With PBE, we obtain for ordered In$_{0.5}$Al$_{0.5}$Sb (space group No. 115) ([001] axis strained uniaxially by +2.4%) a strain energy per atom of 2.773 meV/atom and a tension-positive uniaxial stress of 1.117 GPa.
With PBE, we obtain for baddeleyite TiO$_{2}$ a calculated minimum direct band gap of 2.279 eV. Experimentally, TiO2 (anatase, I41/amd) has a smallest direct gap of 3.98 eV (experiment quoted from earlier work).
With PBEsol, we obtain for FeNi (space group No. 221) a DOS near E$_{F}$ (about ±0.2 eV) of 1.590 states/eV per atom, a mean Fermi speed of 2.612 10⁵ m/s, a spin polarisation of the electronic states near the Fermi level of -78.43 % and a maximum local spin moment of 2.735 Bohr magnetons. Experiment gives Fe0.5Ni0.5 (alloy, Fm-3m) an ordered moment of 2.54 μB (single crystal, for Fe, 300 K, disordered, neutron scattering).
With PBEsol, we obtain for RuCoAl$_{2}$ (space group No. 225) ([111] axis strained uniaxially by -0.8%) a DOS near E$_{F}$ (about ±0.2 eV) of 0.516 states/eV per atom, a mean Fermi speed of 4.656 10⁵ m/s, a strain energy per atom of 0.836 meV/atom and a tension-positive uniaxial stress of -2.701 GPa.
With PBEsol, we obtain for ordered In$_{0.5}$Ga$_{0.5}$N (space group No. 8) ([001] axis strained uniaxially by -1%) a maximum distance from Ga to its first-shell neighbors of 1.998 Å and an average transverse strain of 0.322 %.
With PBEsol, we obtain for γ-P$_{3}$N$_{5}$ (-3.6% uniaxial deformation along [001], cell otherwise fixed) a lowest optical phonon frequency at Γ (imaginary shown as negative) of 259.8 cm⁻¹, an average ε$_{∞}$ of 5.494 and a directionally averaged long-wavelength refractive index of 2.344.
Calculations on wurtzite GaN (space group No. 186) (lattice fixed to that of AlN) with LDA yield an ε(0) of 9.0. Experimentally, unstrained GaN (wurtzite, P63mc) has a static permittivity of 8.9 (298 K).
Calculations on MgZn$_{5}$O$_{6}$ (space group No. 21) with PBEsol yield a volume per atom of 11.8 Å³ per atom.